PtTe2 (space group P-3m1) by PBE+D3(BJ) => cell volume per atom 23.9 Å^3/atom; vs experiment: volume = 24.43 Å³/atom (diffraction)
Ti₂TaCu₆Pt₃ (space group No. 25) by r2SCAN => density of states N(E) averaged over approximately EF ± 0.4 eV 1.000 states/eV per atom
WMoTe₄ (space group No. 187), +3% equibiaxial strain in (0001) by LDA => hole conductivity effective mass (directional harmonic mean) 1.107 m0
HfTi3O8 (space group Cmmm), +3% biaxial strain in the (100) plane by PBEsol => cell volume per atom 11.4 Å^3/atom
ScBi₂AlO₆ (space group No. 187) by r2SCAN (remark: without LO-TO splitting) => ω_max(Γ) 814 cm⁻¹
WMo₃Se₈ (space group No. 44) by LDA => E_f -0.65 eV/atom
GaAlBN₃ (space group No. 156) by PBE => CBM effective mass 0.36 m0
RbAsTe₂ (space group No. 127), cell parameters taken from KAsTe₂ by PBEsol => density of states N(E) averaged over approximately EF ± 0.2 eV 0.683 states/eV per atom
Y₃ScO₆ (space group No. 146) by PBE0 => calculated smallest valence-to-conduction band gap at the same k-point 6.908 eV
PbNbAsO₆ (space group No. 149) by PBE => E_f -1.80 eV/atom
Hf3SiO8 (space group Immm) by PBEsol => CBM effective mass 0.79 m0
PAsO₄ (space group No. 62), -2.4% equibiaxial strain in (001) by PBE+D3(BJ) => longest As–X distance (X = first-shell neighbor) 1.838 Å
IrCuAl₆ (space group No. 187), under 5 GPa pressure by revTPSS => cell volume per atom 14.7 Å^3/atom
B₆N₅P (space group No. 8) by PBE => cell volume per atom 6.9 Å^3/atom
GaSiGe₂ (space group No. 3) by PBEsol => density of states N(E) averaged over approximately EF ± 0.2 eV 0.354 states/eV per atom, ⟨vF⟩ 10.69 10⁵ m/s
RuB2 (space group Fddd) by PBEsol (remark: doubtful) => density of states N(E) averaged over approximately EF ± 0.2 eV 0.095 states/eV per atom
TiSiC2 (space group P3m1), on the lattice of HfSiC2 by PBE => calculated smallest valence-to-conduction band gap at the same k-point 1.002 eV
FePb₂SbO₆ (space group No. 123), under 4 GPa pressure by HSE06 => magnetization M 0.50 μB per atom
Sn₂SSe (space group No. 166) by LDA => polycrystalline shear modulus in the Voigt-Reuss-Hill approximation 34.23 GPa, Hill-averaged Young's modulus 86.61 GPa, elastic constant C11 105.5 GPa, elastic constant C12 31.29 GPa, elastic constant C13 48.15 GPa, elastic constant C33 87.13 GPa
Ga3AlAs4 (space group Amm2) by RPBE+D3 => hole conductivity effective mass (directional harmonic mean) 0.107 m0
Mg3P (space group Pm-3m) by PBEsol => E_f -0.15 eV/atom
Al5PAs2Sb2 (space group R3m) by LDA => E_f -0.31 eV/atom
Mo₆PbS₈ (space group No. 148) by PBE => cell volume per atom 19.2 Å^3/atom; vs experiment: volume = 18.63 Å³/atom (diffraction)
W₃Ru₃P₂ (space group No. 6) by PET-OMat-S (machine-learned potential) => B0 236 GPa
Sr2VGe2O8 (space group P4bm) by PBE+U => lattice parameter a 8.676 Å, length of lattice vector c 5.304 Å
MoC (space group P3m1) by PET-OMat-S (machine-learned potential) => cell volume per atom 11.9 Å^3/atom
In₃GaP₃Sb (space group No. 6) by PBEsol => B0 61 GPa
CaCu₂Si₂ (space group No. 139) by PET-OMat-S (machine-learned potential) => cell volume per atom 16.3 Å^3/atom; vs experiment: volume = 16.32 Å³/atom (diffraction)
BaPbZr₂O₆ (space group No. 121) by PBEsol (remark: without LO-TO splitting) => ω_max(Γ) 781 cm⁻¹
Ba2Mn2Sb3Bi (space group Immm), -1.5% biaxial strain in the (001) plane by PBE => cell volume per atom 30.8 Å^3/atom
Hf2TiC3 (space group P-3m1), +1.5% biaxial strain in the (0001) plane by PBE => cell volume per atom 12.1 Å^3/atom
InGaSb₂ (space group No. 156), -1% equibiaxial strain in (0001) by PBE (remark: without LO-TO splitting) => ω_max(Γ) 195 cm⁻¹